r²SCAN+rVV10 predicts that Na2AlGaS4 (space group I-4) has a CBM effective mass of 0.31 m_0.

Experimentally, unstrained Ga2S3 (Cc) has a volume of 21.34 Å³/atom (294 K, diffraction). DFT (r2SCAN) gives hexagonal Ga2S3 (space group P61) (-1% biaxial strain in the (0001) plane) a cell volume per atom of 21.6 Å^3/atom.

DFT (r2SCAN) predicts that Ta5MoN6 (space group P-62m) has a basal-plane ρ_e-ph at 300 K of 27.24 μΩ cm, a phonon-limited resistivity along the c axis at 300 K of 35.06 μΩ cm, a λ_e-ph of 0.280 and an electron mean free path at 300 K of 9.404 nm.

r²SCAN+D3(BJ) gives SrBi2O4 (space group C2/m) a cell volume per atom of 17.9 Å^3/atom.

hybrid DFT (HSE06) gives Hf3SiO8 (space group I-42m) a ρ of 9.075 g/cm3, an avg. NN distance r_NN of 1.879 angstrom, a unit-cell edge length a of 4.935 angstrom, a c lattice constant of 10.39 angstrom and a mean Si-site bond distance (CN = 4) of 1.660 angstrom.

As measured, unstrained LiZnAs (F-43m) has a band gap of 1.5 eV (direct). DFT (r2SCAN) gives Nowotny–Juza LiZnAs (+2% uniaxial strain along [110], other dimensions held) a calculated band gap of 1.09 eV.

r²SCAN+D4 predicts that Ba2Ga2Al2Se5S3 (space group P1) has a calculated band gap of 2.62 eV.

DFT (r2SCAN) predicts that HfTiTaN3 (space group I4mm) has an E_form of -1.62 eV per atom.

MACE-MPA-0 (machine-learned potential) predicts that TiAsH (space group F-43m) (remark: without LO-TO splitting) has a top zone-centre optical mode of 338 cm⁻¹.

r²SCAN+D3(BJ)-ATM gives TiRhCu2Al8 (space group P422) an E_form of -0.22 eV per atom.

hybrid DFT (HSE06) predicts that SnGe (space group Pmna) (+2% uniaxial strain along [010], other dimensions held) (remark: doubtful: the k-mesh, or the interpolation on it, may be too coarse) has a density of states within about 0.2 eV of the Fermi energy of 0.035 states/eV per atom.

DFT (r2SCAN) predicts that Sc3FeO (space group Pm-3m) (-1.5% biaxial strain in the (111) plane, other dimensions held) has a density of states within about 0.2 eV of the Fermi energy of 0.917 states/eV per atom, a spin polarization ratio near the Fermi energy of 40.18 %, a maximum atom-resolved spin moment of 2.815 μ_B, an elastic strain energy of 5.952 meV atom⁻¹ and an average in-plane normal stress (+ tensile, − compressive) of -4.078 GPa.

DFT-PBEsol gives ilmenite-type MgGeO3 (space group R-3) (+0.5% uniaxial strain along [0001]) an elastic strain energy of 0.143 meV atom⁻¹ and a stress along the uniaxial loading direction (positive for tension) of 1.310 GPa.

DFT (r2SCAN) gives Pb3ZnSTe3 (space group R3m) a ρ of 7.705 g/cm3, an avg. NN distance r_NN of 3.030 angstrom, a unit-cell edge length a of 4.362 angstrom, a c lattice constant of 43.23 angstrom and a mean Zn-site bond distance (CN = 6) of 2.941 angstrom.

WC predicts that Ti6PtAg (space group Pm-3) (remark: doubtful: the average over energy may be far from the value at the Fermi level itself, and can even change the other way) has a density of states within about 0.2 eV of the Fermi energy of 1.213 states/eV per atom.

DFT-PBEsol gives Mg2Ge2As3P (space group C2) a K_0 of 60 GPa.

DFT-PBEsol gives AcRhH6 (space group R-3m) (-3% biaxial strain in the (0001) plane, other dimensions held) (remark: without LO-TO splitting) a top zone-centre optical mode of 1966 cm⁻¹.

DFT-PBEsol gives In2Ga3P2Sb3 (space group R3m) an E_form of -0.11 eV per atom.

r²SCAN+D3(BJ)-ATM predicts that Nb2Ru5Ir (space group Amm2) (on the lattice of V2Ru5Ir) has a calculated band gap of 0.00 eV.

DFT-PBEsol gives Al4PAs3 (space group P-4m2) (remark: without LO-TO splitting) a top zone-centre optical mode of 426 cm⁻¹.

r²SCAN+D3(BJ) predicts that BS (space group P-3m1) has a lowest ω_opt(Γ) (< 0 if imaginary) of 210.8 cm⁻¹.

DFT (LDA) gives CSe2 (space group Cmce) (at 3 GPa) (remark: without LO-TO splitting) a top zone-centre optical mode of 1280 cm⁻¹.

PET-OMAD-S (machine-learned potential) predicts that LiZnSeCl (space group R3m) (remark: without LO-TO splitting) has a top zone-centre optical mode of 321 cm⁻¹.

DFT (r2SCAN) gives Zn6Se5O (space group Pm) a reciprocal of the direction-averaged inverse hole effective mass of 0.283 m_0.

DFT (LDA) gives Ag2CuSn (space group P4/mmm) a density of states within about 0.2 eV of the Fermi energy of 0.284 states/eV per atom and an average electron speed at the Fermi level of 11.36 10⁵ m/s.

DFT (LDA) predicts that B2 CoGa (+2% uniaxial strain along [001]) (remark: doubtful: the average over energy may be far from the value at the Fermi level itself, and can even change the other way) has a density of states within about 0.2 eV of the Fermi energy of 0.580 states/eV per atom and an average electron speed at the Fermi level of 2.996 10⁵ m/s.

PET-MAD-S 1.6 (machine-learned potential) predicts that Cd2Zn3STe4 (space group R3m) has an E_form of -0.59 eV per atom.

hybrid DFT (HSE06) gives PbSn3Se4 (space group Cmmm) an E_form of -0.44 eV per atom.

DFT (r2SCAN) predicts that Mg4RhAg (space group P4/mmm) has a cell volume per atom of 18.0 Å^3/atom.

PBEsol+DMFT gives WPd2 (space group Immm) a calculated band gap of 0.00 eV.

DFT (r2SCAN) gives CuGeNO (space group Pmc21) a static relative permittivity of 8.1.

In experiments on unstrained AgCNS (C2/c), the density is 3.746 g/cm³. DFT (r2SCAN) predicts that AgCNS (space group R3m) (+1.5% uniaxial strain along [1-100]) has a unit-cell edge length a of 4.285 angstrom, a c lattice constant of 17.41 angstrom, a ρ of 3.027 g/cm3, an avg. NN distance r_NN of 1.545 angstrom, a shortest S–neighbor distance in the first coordination shell of 1.656 angstrom and a largest S–ligand distance in the first coordination shell of 1.656 angstrom.